Relaxed structures from a DFT study of interstitial Pt in La2O3 (Ia-3)

They can include metastable forms and reference structures, such as a clean host or a free molecule. Learned potentials proposed many of the starting structures, and made any amorphous part.

A periodic cell (La32O48Pt, charge -3, atomic moments summing to 0.4 μB), relaxed in r2SCAN:
81
Lattice="0 0 -11.3787 0 11.3787 0 11.3787 0 0" pbc="T T T"
La 11.297 5.766 -11.354
La 0.031 0.063 -11.327
La 8.586 2.644 -11.324
La 2.779 3.257 -11.349
La 8.449 8.35 -11.304
La 2.867 8.766 -11.297
La 5.505 5.962 -11.127
Pt 5.523 9.591 -10.352
O 1.354 7.264 -10.289
O 4.031 1.51 -10.205
O 9.816 10.001 -10.174
O 7.253 4.308 -10.135
O 7.142 1.338 -9.878
O 10.24 1.655 -9.882
O 1.107 4.208 -9.901
O 4.175 4.434 -9.712
O 9.9 6.92 -9.719
O 7.016 7.245 -9.744
O 4.102 7.311 -9.73
O 1.551 10.248 -9.74
La 5.699 2.905 -8.818
La 11.349 8.618 -8.824
La 8.738 0.039 -8.56
La 2.594 5.899 -8.611
La 3.196 0.059 -8.493
La 8.241 5.691 -8.472
La 0.022 2.916 -8.185
La 5.607 8.314 -8.005
O 1.492 1.208 -7.29
O 9.959 4.556 -7.217
O 7.147 10.27 -7.174
O 4.516 1.593 -7.133
O 6.849 4.107 -7.073
O 1.152 7.382 -7.125
O 10.16 9.89 -7.14
O 4.145 6.716 -6.955
O 9.742 1.522 -6.94
O 4.056 9.902 -6.852
O 1.564 4.268 -6.78
O 7.293 7.128 -6.73
La 2.848 2.584 -5.684
La 0.012 5.751 -5.669
La 8.527 8.926 -5.663
La 5.668 0.014 -5.648
La 11.285 0.129 -5.638
La 8.602 3.167 -5.595
La 5.718 5.69 -5.56
La 2.816 8.244 -5.593
O 7.151 1.538 -4.586
O 4.107 4.258 -4.484
O 9.779 7.218 -4.485
O 1.537 9.982 -4.496
O 1.212 1.685 -4.233
O 10.234 4.282 -4.177
O 4.56 7.35 -4.16
O 6.855 9.852 -4.231
O 4.206 1.221 -4.061
O 1.446 6.913 -4.059
O 9.926 10.208 -4.099
O 7.169 4.56 -4.005
La 5.669 2.926 -3.16
La 11.35 8.593 -3.119
La 8.322 0.164 -2.918
La 2.467 0.054 -2.831
La 3.154 5.721 -2.814
La 8.82 5.799 -2.785
La 11.316 2.874 -2.556
La 5.705 8.669 -2.449
O 4.211 10.363 -1.696
O 7.04 1.838 -1.558
O 1.417 4.613 -1.562
O 9.972 1.204 -1.464
O 7.107 6.979 -1.47
O 4.471 4.138 -1.403
O 10.145 7.371 -1.414
O 1.117 9.849 -1.427
O 4.008 7.215 -1.278
O 7.396 10.103 -1.306
O 9.758 4.311 -1.173
O 1.58 1.526 -1.142
La 5.625 0.445 -0.29

A periodic cell (La32O48Pt, charge -4), relaxed in r2SCAN:
81
Lattice="0 0 -11.3787 0 11.3787 0 11.3787 0 0" pbc="T T T"
La 2.887 3.115 -11.364
La 5.756 5.682 -11.349
La 2.823 8.883 -11.328
La 5.737 11.35 -11.335
O 7.298 4.195 -10.254
O 1.517 7.12 -10.32
O 9.686 9.964 -10.313
O 4.174 1.457 -10.228
O 9.825 6.65 -10.087
O 10.237 1.64 -9.962
O 1.23 4.096 -9.952
O 1.56 10.485 -10.042
O 6.894 7.27 -9.906
O 4.584 9.757 -9.891
O 7.172 1.203 -9.806
O 4.267 4.528 -9.78
La 11.052 8.467 -8.964
La 5.733 2.83 -8.839
La 2.609 5.746 -8.569
La 8.86 0.067 -8.525
La 3.185 11.236 -8.471
La 8.373 5.765 -8.42
La 0.095 2.827 -8.229
La 5.702 8.471 -8.16
Pt 1.738 8.44 -7.396
O 1.574 1.223 -7.303
O 9.987 4.354 -7.3
O 4.365 6.671 -7.257
O 9.966 7.165 -7.284
O 10.173 9.985 -7.297
O 7.229 10.162 -7.329
O 4.582 1.592 -7.119
O 6.976 4.014 -7.139
O 9.923 1.444 -6.854
O 1.645 4.331 -6.914
O 7.173 7.115 -6.773
O 4.365 9.93 -6.815
La 11.29 5.861 -5.856
La 8.712 8.733 -5.865
La 0.195 11.201 -5.846
La 2.903 2.537 -5.707
La 8.664 3.093 -5.693
La 5.75 5.573 -5.693
La 5.758 11.29 -5.619
La 3.193 8.325 -5.277
O 7.389 1.421 -4.485
O 4.148 4.164 -4.484
O 9.853 7.146 -4.409
O 1.654 9.938 -4.396
O 1.246 1.563 -4.291
O 10.322 4.164 -4.302
O 7.002 9.731 -4.209
O 10.03 10.189 -4.197
O 4.297 1.226 -4.081
O 7.257 4.432 -4.096
O 4.795 7.026 -4.066
O 1.595 6.886 -4
La 5.777 2.8 -3.156
La 0.077 8.529 -3.171
La 8.915 5.669 -2.878
La 8.315 11.298 -2.905
La 2.634 11.357 -2.855
La 3.249 5.63 -2.799
La 0.071 2.816 -2.622
La 5.71 8.58 -2.519
O 9.961 1.188 -1.683
O 1.53 4.443 -1.63
O 7.188 6.797 -1.588
O 6.902 1.533 -1.459
O 10.256 7.27 -1.497
O 1.177 9.789 -1.464
O 4.26 10.248 -1.459
O 4.607 4.048 -1.419
O 9.844 4.178 -1.251
O 1.613 1.485 -1.198
O 7.312 9.904 -1.191
O 4.13 7.138 -1.104
La 0.023 0.02 -0.059
La 0.054 5.645 -0.079
La 8.516 8.146 -0.08
La 8.56 2.537 -0.041

A periodic cell (La32O48Pt, charge -4), relaxed in r2SCAN with forces of up to 0.16 eV/Å left:
81
Lattice="0 0 -11.3787 0 11.3787 0 11.3787 0 0" pbc="T T T"
La 8.52 2.534 -11.352
La 5.669 0.024 -11.341
La 5.631 5.654 -11.311
La 8.544 8.146 -11.301
O 1.565 7.129 -10.287
O 4.079 1.485 -10.223
O 7.225 4.182 -10.156
O 9.77 9.9 -10.205
O 1.084 4.036 -9.984
O 10.179 1.522 -9.932
O 6.8 7.27 -9.886
O 4.518 9.799 -9.937
O 1.429 10.233 -9.918
O 4.161 4.443 -9.774
O 9.885 6.789 -9.812
O 7.111 1.177 -9.72
La 11.345 8.565 -8.881
La 5.623 2.819 -8.782
La 2.441 5.62 -8.587
La 8.157 5.668 -8.514
La 8.762 11.291 -8.488
La 3.064 11.374 -8.546
La 11.299 2.794 -8.235
La 5.599 8.531 -8.199
O 4.071 6.891 -7.429
O 1.387 1.219 -7.298
O 9.828 4.438 -7.295
O 0.876 7.016 -7.333
O 10.096 9.738 -7.183
O 7.056 10.181 -7.19
O 4.436 1.583 -7.116
O 6.768 4.151 -7.106
O 7.229 7.144 -6.981
O 4.012 9.97 -7.035
O 9.688 1.417 -6.9
O 1.539 4.157 -6.898
La 2.444 8.318 -6.09
La 11.314 11.303 -5.755
La 2.798 2.532 -5.683
La 8.416 3.092 -5.698
La 11.321 5.569 -5.69
La 5.512 11.2 -5.552
La 5.796 5.869 -5.526
La 8.359 8.729 -5.514
O 9.914 7.115 -4.605
O 1.353 9.913 -4.563
O 7.162 1.458 -4.527
O 4.047 4.329 -4.482
O 1.129 1.566 -4.261
Pt 4.206 8.447 -4.264
O 10.115 4.013 -4.246
O 1.354 6.734 -4.154
O 4.133 1.231 -4.082
O 7.095 4.362 -4.094
O 7.134 7.173 -4.09
O 6.954 10.003 -4.08
O 9.871 10.178 -4.058
La 5.608 2.837 -3.165
La 11.352 8.482 -3.216
La 8.695 5.772 -2.963
La 8.22 0.076 -2.86
La 3.099 5.781 -2.858
La 2.556 11.196 -2.946
La 11.354 2.818 -2.554
La 5.999 8.504 -2.391
O 9.923 1.201 -1.572
O 1.437 4.534 -1.644
O 4.467 4.12 -1.453
O 10.177 7.276 -1.474
O 1.155 9.734 -1.499
O 6.835 1.644 -1.425
O 4.205 10.357 -1.419
O 7.239 6.662 -1.294
O 1.559 1.436 -1.175
O 9.786 4.191 -1.131
O 4.158 7.138 -1.118
O 7.389 9.976 -1.058
La 11.328 5.676 -0.055
La 11.355 11.349 -0.06
La 2.811 3.131 -0.048
La 2.873 8.867 -0.034

A periodic cell (La32O48Pt, charge -4, atomic moments summing to 0.8 μB), relaxed in r2SCAN:
81
Lattice="0 0 -11.3787 0 11.3787 0 11.3787 0 0" pbc="T T T"
La 2.898 3.109 -11.367
La 5.75 5.67 -11.324
La 2.85 8.851 -11.247
O 1.481 7.067 -10.476
O 9.73 9.933 -10.279
O 4.174 1.468 -10.214
O 7.331 4.201 -10.239
O 9.827 6.709 -10.035
O 1.582 10.543 -9.999
O 7.2 1.169 -9.908
O 10.239 1.627 -9.934
O 1.243 4.053 -9.949
O 6.868 7.266 -9.887
O 4.715 9.88 -9.915
O 4.288 4.507 -9.787
La 11.059 8.468 -8.872
La 5.831 2.796 -8.801
La 2.641 5.66 -8.612
La 8.826 0.106 -8.47
La 3.232 11.306 -8.493
La 8.352 5.785 -8.402
La 0.095 2.804 -8.21
La 5.622 8.448 -8.171
Pt 2.228 8.389 -7.961
O 7.238 10.086 -7.355
O 1.578 1.174 -7.259
O 9.95 4.328 -7.324
O 10.213 9.989 -7.25
O 10.014 7.164 -7.234
O 4.527 1.642 -7.142
O 6.928 4.151 -7.136
O 4.311 6.586 -7.129
O 1.613 4.319 -6.885
O 10.002 1.444 -6.79
O 7.162 7.144 -6.763
O 4.361 9.973 -6.677
La 8.696 8.722 -5.855
La 5.909 0.054 -5.778
La 8.57 3.058 -5.763
La 11.256 5.779 -5.808
La 0.151 11.263 -5.774
La 2.897 2.537 -5.684
La 5.744 5.613 -5.64
La 3.097 8.321 -5.414
O 7.396 1.438 -4.421
O 4.118 4.18 -4.438
O 9.82 7.136 -4.386
O 1.714 9.912 -4.407
O 1.231 1.555 -4.253
O 10.288 4.143 -4.31
O 6.92 9.769 -4.227
O 10.036 10.17 -4.158
O 4.296 1.164 -4.104
O 7.22 4.423 -4.063
O 1.547 6.872 -4.131
O 4.68 7.157 -4.083
La 5.753 2.792 -3.145
La 0.061 8.502 -3.145
La 8.886 5.652 -2.869
La 8.297 11.298 -2.889
La 2.593 0.007 -2.809
La 3.219 5.662 -2.789
La 0.039 2.824 -2.609
La 5.745 8.542 -2.495
O 9.965 1.167 -1.663
O 1.507 4.459 -1.643
O 7.174 6.818 -1.58
O 4.26 10.204 -1.576
O 6.91 1.556 -1.481
O 10.231 7.257 -1.492
O 1.181 9.774 -1.45
O 4.583 4.069 -1.423
O 9.813 4.165 -1.268
O 1.615 1.478 -1.2
O 7.317 9.893 -1.195
O 4.151 7.141 -1.102
La 0.008 5.627 -0.056
La 8.566 2.518 -0.035
La 8.527 8.163 -0.037
La 0.009 11.37 -0.028
La 5.732 11.376 -0.001

A periodic cell (La32O48Pt, charge -2), relaxed in r2SCAN:
81
Lattice="0 0 -11.3787 0 11.3787 0 11.3787 0 0" pbc="T T T"
La 5.752 5.681 -11.349
La 2.831 8.865 -11.307
La 5.736 11.349 -11.35
O 1.542 7.065 -10.39
O 9.73 9.938 -10.274
O 4.163 1.456 -10.219
O 7.307 4.207 -10.246
O 9.831 6.682 -10.044
O 1.572 10.468 -9.971
O 10.243 1.612 -9.946
O 1.239 4.058 -9.944
O 6.874 7.277 -9.886
O 4.606 9.798 -9.886
O 7.175 1.187 -9.8
O 4.264 4.521 -9.801
La 5.76 2.859 -8.861
La 11.049 8.445 -8.907
La 2.614 5.664 -8.601
La 8.885 0.053 -8.535
La 3.228 11.337 -8.496
La 8.369 5.763 -8.41
La 0.079 2.813 -8.225
La 5.682 8.467 -8.151
Pt 2.111 8.443 -7.836
O 1.57 1.193 -7.272
O 9.97 4.336 -7.297
O 10.241 9.975 -7.256
O 7.235 10.174 -7.336
O 4.336 6.639 -7.201
O 10.048 7.161 -7.233
O 4.597 1.62 -7.148
O 6.956 4.035 -7.126
O 1.632 4.32 -6.901
O 9.901 1.43 -6.826
O 7.18 7.128 -6.777
O 4.343 9.947 -6.69
La 11.285 5.786 -5.798
La 8.717 8.718 -5.849
La 0.139 11.283 -5.774
La 5.852 0.012 -5.713
La 2.905 2.53 -5.692
La 8.638 3.112 -5.686
La 5.748 5.59 -5.667
La 3.134 8.319 -5.385
O 7.391 1.435 -4.487
O 4.134 4.169 -4.467
O 9.832 7.143 -4.384
O 1.699 9.925 -4.426
O 1.224 1.573 -4.267
O 10.303 4.172 -4.299
O 1.555 6.882 -4.176
O 6.879 9.779 -4.218
O 10.019 10.179 -4.169
O 4.295 1.147 -4.112
O 7.232 4.435 -4.065
O 4.711 7.135 -4.099
La 0.06 8.515 -3.161
La 5.755 2.795 -3.149
La 8.287 11.302 -2.882
La 2.58 0.02 -2.818
La 3.227 5.643 -2.809
La 8.895 5.672 -2.85
La 0.038 2.824 -2.594
La 5.75 8.533 -2.482
O 9.954 1.164 -1.656
O 1.512 4.464 -1.645
O 7.182 6.825 -1.572
O 4.26 10.212 -1.562
O 6.891 1.531 -1.46
O 10.261 7.268 -1.484
O 1.192 9.781 -1.458
O 4.586 4.07 -1.442
O 1.606 1.479 -1.199
O 9.823 4.167 -1.245
O 7.314 9.896 -1.178
O 4.136 7.139 -1.126
La 0.031 5.632 -0.061
La 0.023 0.001 -0.031
La 8.562 2.523 -0.026
La 2.888 3.121 -0.011
La 8.53 8.155 -0.047

A periodic cell (La32O48Pt, charge -2), relaxed in r2SCAN:
81
Lattice="0 0 -11.3787 0 11.3787 0 11.3787 0 0" pbc="T T T"
La 0.033 0.07 -11.333
La 8.577 2.653 -11.33
La 2.794 3.266 -11.324
La 11.298 5.78 -11.343
La 8.448 8.352 -11.304
La 2.865 8.772 -11.3
La 5.504 5.965 -11.124
O 1.356 7.268 -10.289
Pt 5.516 9.599 -10.347
O 4.042 1.525 -10.194
O 9.812 10.017 -10.185
O 7.259 4.312 -10.141
O 7.147 1.344 -9.872
O 10.226 1.654 -9.876
O 1.103 4.208 -9.889
O 4.179 4.441 -9.705
O 9.896 6.93 -9.734
O 4.099 7.321 -9.725
O 7.015 7.259 -9.748
O 1.549 10.261 -9.746
La 5.698 2.911 -8.818
La 11.349 8.613 -8.841
La 8.734 0.038 -8.561
La 2.592 5.904 -8.609
La 3.228 0.052 -8.506
La 8.241 5.715 -8.489
La 0.028 2.913 -8.175
La 5.605 8.319 -8.001
O 1.509 1.182 -7.301
O 9.946 4.552 -7.228
O 10.175 9.875 -7.155
O 7.154 10.282 -7.162
O 4.526 1.6 -7.119
O 6.866 4.116 -7.075
O 1.138 7.376 -7.117
O 4.139 6.719 -6.954
O 9.77 1.501 -6.845
O 1.552 4.255 -6.766
O 4.061 9.905 -6.836
O 7.291 7.134 -6.725
La 11.372 0.038 -5.729
La 2.841 2.578 -5.682
La 8.552 3.21 -5.651
La 0.004 5.741 -5.67
La 8.525 8.93 -5.666
La 5.674 0.017 -5.642
La 5.701 5.697 -5.56
La 2.818 8.226 -5.588
O 7.237 1.525 -4.561
O 4.098 4.249 -4.479
O 9.774 7.214 -4.474
O 1.544 9.968 -4.515
O 1.112 1.66 -4.253
O 10.204 4.186 -4.189
O 4.556 7.338 -4.156
O 6.862 9.85 -4.216
O 4.201 1.231 -4.059
O 9.944 10.291 -4.125
O 7.161 4.56 -4.022
O 1.429 6.901 -4.05
La 5.674 2.932 -3.15
La 11.345 8.596 -3.12
La 8.288 0.112 -2.876
La 2.453 0.05 -2.833
La 3.157 5.724 -2.807
La 8.808 5.79 -2.776
La 11.376 2.927 -2.505
La 5.685 8.656 -2.447
O 4.198 10.365 -1.7
O 9.99 1.233 -1.551
O 7.04 1.821 -1.552
O 1.422 4.605 -1.552
O 7.108 6.975 -1.475
O 4.478 4.136 -1.401
O 10.142 7.375 -1.423
O 1.104 9.861 -1.436
O 4.008 7.215 -1.277
O 7.385 10.096 -1.309
O 9.777 4.317 -1.17
O 1.59 1.541 -1.142
La 5.602 0.45 -0.283

A periodic cell (La32O48Pt, charge -4, atomic moments summing to 0.8 μB), relaxed in r2SCAN:
81
Lattice="0 0 -11.3787 0 11.3787 0 11.3787 0 0" pbc="T T T"
La 2.788 3.249 -11.352
La 0.034 0.052 -11.333
La 8.633 2.689 -11.267
La 11.234 5.699 -11.273
La 8.447 8.353 -11.295
La 2.839 8.726 -11.294
La 5.499 5.952 -11.131
Pt 5.49 9.583 -10.358
O 1.341 7.24 -10.256
O 4.045 1.501 -10.205
O 7.143 4.305 -10.179
O 9.813 9.999 -10.181
O 7.165 1.339 -9.858
O 10.273 1.56 -9.87
O 1.196 4.198 -9.89
O 7.012 7.227 -9.759
O 4.172 4.438 -9.712
O 9.879 7.011 -9.704
O 4.099 7.301 -9.74
O 1.558 10.236 -9.746
La 5.688 2.906 -8.827
La 11.347 8.623 -8.814
La 8.756 0.04 -8.562
La 2.602 5.894 -8.61
La 3.181 0.066 -8.495
La 8.281 5.632 -8.543
La 11.336 2.976 -8.235
La 5.635 8.298 -8.022
O 1.484 1.209 -7.301
O 7.15 10.264 -7.173
O 4.508 1.59 -7.132
O 6.855 4.093 -7.085
O 9.941 4.589 -7.127
O 1.162 7.392 -7.112
O 10.163 9.899 -7.127
O 4.16 6.726 -6.962
O 9.733 1.536 -6.936
O 4.061 9.903 -6.856
O 1.556 4.282 -6.78
O 7.304 7.126 -6.722
La 5.671 0.016 -5.656
La 2.829 2.589 -5.705
La 0.011 5.758 -5.66
La 8.527 8.924 -5.662
La 11.289 0.14 -5.65
La 8.607 3.18 -5.589
La 5.727 5.689 -5.575
La 2.826 8.249 -5.595
O 7.155 1.535 -4.579
O 4.101 4.262 -4.492
O 9.785 7.231 -4.473
O 1.54 9.983 -4.498
O 1.212 1.686 -4.241
O 10.244 4.283 -4.171
O 4.567 7.349 -4.163
O 6.854 9.857 -4.23
O 4.205 1.223 -4.074
O 9.93 10.219 -4.087
O 7.165 4.563 -4.011
O 1.453 6.921 -4.05
La 5.671 2.927 -3.162
La 11.352 8.587 -3.105
La 8.328 0.18 -2.908
La 2.476 0.052 -2.835
La 3.14 5.719 -2.808
La 8.822 5.801 -2.782
La 11.315 2.878 -2.555
La 5.698 8.675 -2.448
O 4.229 10.383 -1.707
O 7.038 1.856 -1.554
O 1.413 4.587 -1.556
O 9.98 1.21 -1.463
O 7.098 6.992 -1.477
O 4.465 4.143 -1.419
O 10.129 7.365 -1.402
O 1.127 9.835 -1.434
O 3.999 7.219 -1.288
O 7.39 10.125 -1.301
O 9.75 4.3 -1.239
O 1.588 1.512 -1.149
La 5.667 0.445 -0.282

A periodic cell (La32O48Pt, charge -3, atomic moments summing to 0.4 μB), relaxed in r2SCAN with forces of up to 0.13 eV/Å left:
81
Lattice="0 0 -11.3787 0 11.3787 0 11.3787 0 0" pbc="T T T"
La 5.751 5.693 -11.359
La 2.836 8.875 -11.284
La 5.743 11.357 -11.33
O 1.527 7.061 -10.406
O 9.728 9.932 -10.281
O 4.173 1.469 -10.204
O 7.309 4.216 -10.249
O 10.246 1.61 -9.952
O 1.235 4.047 -9.956
O 9.833 6.69 -10.048
O 1.572 10.509 -9.998
O 6.881 7.279 -9.896
O 4.623 9.803 -9.876
O 7.185 1.207 -9.784
O 4.262 4.518 -9.813
La 11.074 8.45 -8.909
La 5.757 2.862 -8.844
La 2.613 5.663 -8.616
La 8.871 0.042 -8.53
La 3.224 11.33 -8.498
La 8.376 5.771 -8.409
La 0.078 2.81 -8.23
La 5.679 8.463 -8.158
Pt 2.133 8.397 -7.8
O 1.563 1.198 -7.274
O 9.974 4.339 -7.297
O 4.371 6.602 -7.257
O 10.249 9.975 -7.263
O 7.236 10.159 -7.314
O 10.064 7.159 -7.24
O 4.59 1.618 -7.125
O 6.968 4.039 -7.131
O 1.63 4.321 -6.911
O 9.889 1.435 -6.839
O 7.194 7.127 -6.776
O 4.326 9.949 -6.795
La 11.291 5.788 -5.801
La 8.719 8.727 -5.843
La 0.128 11.292 -5.769
La 2.905 2.54 -5.691
La 8.626 3.102 -5.687
La 5.742 5.592 -5.674
La 5.771 11.302 -5.618
La 3.142 8.36 -5.321
O 7.37 1.423 -4.484
O 4.129 4.177 -4.472
O 1.612 9.918 -4.457
O 9.839 7.132 -4.391
O 1.226 1.571 -4.276
O 10.307 4.163 -4.303
O 6.986 9.737 -4.21
O 10.019 10.193 -4.162
O 4.279 1.216 -4.085
O 7.235 4.43 -4.076
O 1.557 6.887 -4.131
O 4.727 7.079 -4.094
La 0.048 8.515 -3.16
La 5.755 2.807 -3.146
La 8.883 5.671 -2.857
La 2.631 11.339 -2.85
La 8.292 11.304 -2.882
La 3.23 5.65 -2.808
La 0.058 2.813 -2.6
La 5.695 8.592 -2.514
O 9.959 1.176 -1.663
O 1.514 4.456 -1.642
O 7.171 6.817 -1.585
O 6.899 1.552 -1.452
O 10.245 7.258 -1.488
O 1.196 9.758 -1.462
O 4.588 4.079 -1.44
O 4.252 10.259 -1.446
O 9.821 4.168 -1.25
O 1.618 1.467 -1.209
O 7.31 9.913 -1.175
O 4.125 7.154 -1.12
La 0.028 0.001 -0.054
La 0.027 5.631 -0.07
La 8.514 8.158 -0.066
La 8.564 2.53 -0.023
La 2.894 3.105 -0.02

A periodic cell (La64O96Pt, charge +4), relaxed in r2SCAN:
161
Lattice="-11.3787 -11.3787 0 -11.3787 0 -11.3787 0 -11.3787 -11.3787" pbc="T T T"
O -13.271 -12.966 -21.275
O -18.519 -18.183 -21.199
O -15.587 -15.179 -21.169
Pt -14.222 -14.226 -19.909
La -13.969 -11.139 -19.878
La -17.31 -14.258 -19.655
La -11.353 -8.526 -19.563
O -15.483 -12.862 -18.956
O -18.52 -15.969 -18.627
O -12.858 -13.272 -18.65
O -9.93 -10.264 -18.626
O -18.24 -21.15 -18.542
O -15.875 -18.625 -18.54
O -15.175 -15.486 -18.544
O -21.183 -18.554 -18.223
O -12.939 -9.929 -18.167
La -8.531 -8.873 -17.075
La -14.204 -19.613 -17.038
La -17.099 -17.131 -17.03
La -19.923 -14.572 -17.04
La -11.342 -11.35 -17.004
La -14.256 -13.967 -16.822
O -18.621 -18.51 -15.955
O -15.513 -9.932 -15.951
O -15.497 -21.281 -15.914
O -12.982 -15.636 -15.859
O -9.809 -12.84 -15.912
O -12.533 -18.655 -15.605
O -18.185 -15.509 -15.617
O -15.969 -12.939 -15.614
O -10.268 -9.829 -15.625
O -12.539 -7.267 -15.581
O -15.61 -18.222 -15.495
O -21.274 -15.912 -15.49
O -9.919 -15.917 -15.479
O -12.852 -12.574 -15.509
O -7.172 -10.197 -15.488
La -17.076 -19.921 -14.543
La -11.351 -14.246 -14.521
La -3.17 -11.35 -14.263
La -19.575 -17.061 -14.219
La -13.902 -17.092 -14.179
La -14.571 -11.352 -14.213
La -8.857 -11.374 -14.214
La -13.878 -5.718 -14.232
La -11.377 -19.901 -13.9
La -17.085 -14.22 -13.87
La -5.715 -14.201 -13.923
La -11.386 -8.538 -13.883
O -9.9 -18.247 -12.957
O -15.612 -15.898 -12.97
O -18.556 -12.536 -12.954
O -7.149 -12.529 -12.968
O -12.854 -10.207 -12.985
O -12.841 -21.6 -12.946
O -10.227 -12.953 -12.853
O -15.912 -9.803 -12.864
O -6.872 -7.268 -12.858
O -9.937 -6.801 -12.928
O -12.527 -15.497 -12.829
O -21.644 -12.937 -12.825
O -4.541 -9.79 -12.837
O -12.48 -4.131 -12.828
O -15.487 -12.831 -12.557
O -4.085 -12.81 -12.583
O -9.801 -9.899 -12.559
O -12.956 -18.543 -12.528
O -18.677 -15.593 -12.549
O -7.259 -15.608 -12.535
O -12.939 -7.14 -12.493
La -14.191 -3.102 -11.618
La -8.539 -19.574 -11.372
La -17.069 -17.054 -11.377
La -11.382 -17.068 -11.364
La -14.217 -14.547 -11.372
La -19.905 -13.879 -11.404
La -8.577 -13.902 -11.405
La -17.066 -11.383 -11.374
La -11.395 -11.38 -11.374
La -5.697 -11.373 -11.384
La -14.227 -8.887 -11.393
La -2.87 -8.834 -11.402
La -8.527 -8.214 -11.384
La -11.317 -5.727 -11.408
O -15.51 -7.143 -10.277
O -9.786 -15.613 -10.209
O -12.967 -12.835 -10.214
O -18.646 -9.893 -10.221
O -7.281 -9.921 -10.228
O -4.125 -7.144 -10.228
O -9.823 -4.218 -10.182
O -10.209 -18.678 -9.903
O -15.909 -15.484 -9.921
O -18.249 -12.962 -9.926
O -6.897 -12.986 -9.946
O -12.551 -9.786 -9.919
O -1.197 -9.823 -9.902
O -10.226 -7.262 -9.918
O -12.837 -15.91 -9.79
O -9.927 -12.53 -9.809
O -15.618 -10.2 -9.795
O -4.261 -10.175 -9.771
O -7.167 -6.843 -9.804
O -9.928 -1.102 -9.818
O -12.963 -4.212 -9.485
La -11.383 -14.22 -8.855
La -17.096 -8.544 -8.88
La -5.72 -8.495 -8.856
La -11.135 -2.816 -8.788
La -8.237 -11.356 -8.556
La -14.48 -5.935 -8.565
La -8.887 -17.085 -8.53
La -19.562 -11.364 -8.536
La -13.903 -11.383 -8.524
La -8.835 -5.72 -8.511
La -3.17 -5.69 -8.537
La -11.356 -8.577 -8.21
La -5.686 -2.853 -8.21
O -15.613 -12.541 -7.272
O -9.906 -10.229 -7.264
O -12.812 -6.898 -7.29
O -1.454 -6.871 -7.268
O -7.143 -4.543 -7.26
O -10.199 -15.489 -7.14
O -12.539 -12.966 -7.142
O -6.848 -9.811 -7.149
O -4.523 -7.287 -7.145
O -10.172 -4.089 -7.12
O -7.247 -12.855 -6.884
O -7.284 -1.459 -6.859
O -12.951 -9.926 -6.834
O -9.793 -7.152 -6.84
O -4.103 -4.236 -6.848
La -14.23 -13.901 -5.689
La -17.07 -11.382 -5.702
La -11.382 -11.392 -5.688
La -5.755 -11.345 -5.658
La -8.548 -8.858 -5.684
La -2.845 -8.186 -5.672
La -11.373 -5.698 -5.68
La -5.678 -5.691 -5.691
La -0.007 -5.687 -5.691
La -8.493 -3.169 -5.665
O -9.772 -12.855 -4.516
O -7.272 -7.171 -4.51
O -1.583 -4.238 -4.506
O -10.202 -9.799 -4.207
O -6.842 -4.115 -4.215
O -4.542 -1.568 -4.234
O -12.838 -12.547 -4.092
O -7.136 -10.269 -4.139
O -4.217 -6.863 -4.079
La -11.365 -14.226 -3.194
La -5.686 -8.532 -3.183
La -8.213 -5.694 -2.856
La -8.876 -11.385 -2.846
O -4.215 -4.496 -1.555
O -6.802 -7.24 -1.443
O -9.831 -9.936 -1.11
La -5.726 -5.72 -0.063
La -11.351 -11.315 -0.034
